Simulation summary

crystal; functional; average volume per atom [Å³/atom]; observed
cubic lanthanum dihydride; r2SCANh; 15; volume = 15.17 Å³/atom (diffraction)